double perovskite Sr2YTaO6 by HSE06 → calculated Eg (direct) 5.53 eV, bandgap calculated with spin–orbit coupling (SOC) 5.46 eV; vs lab value: optical gap 4.7 eV (at room temperature, from the onset of optical absorption)
ZnHfO3 [R-3] by PBE0 → calculated Eg (direct) 6.66 eV, bandgap calculated with spin–orbit coupling (SOC) 6.42 eV, volumetric mass density 8.35 g/cm^3, energy relative to competing phases 118 meV per atom